Simulation summary

* C14 HfMn2 (P63/mmc): DFT (PBEsol) lattice constant a 4.827 Å, lattice constant c 8.021 Å [expt.: a = 5.007, c = 8.237 Å (MgZn2 type (C14))]
* CdSiO$_{3}$ (P2$_{1}$/c): HSE06 hybrid DFT lattice constant a 6.986 Å, lattice constant b 7.283 Å, lattice constant c 15.154 Å, cell angle β 95.12 degrees [expt.: a = 6.946, b = 7.256, c = 15.07 Å (on the paper's own axes)]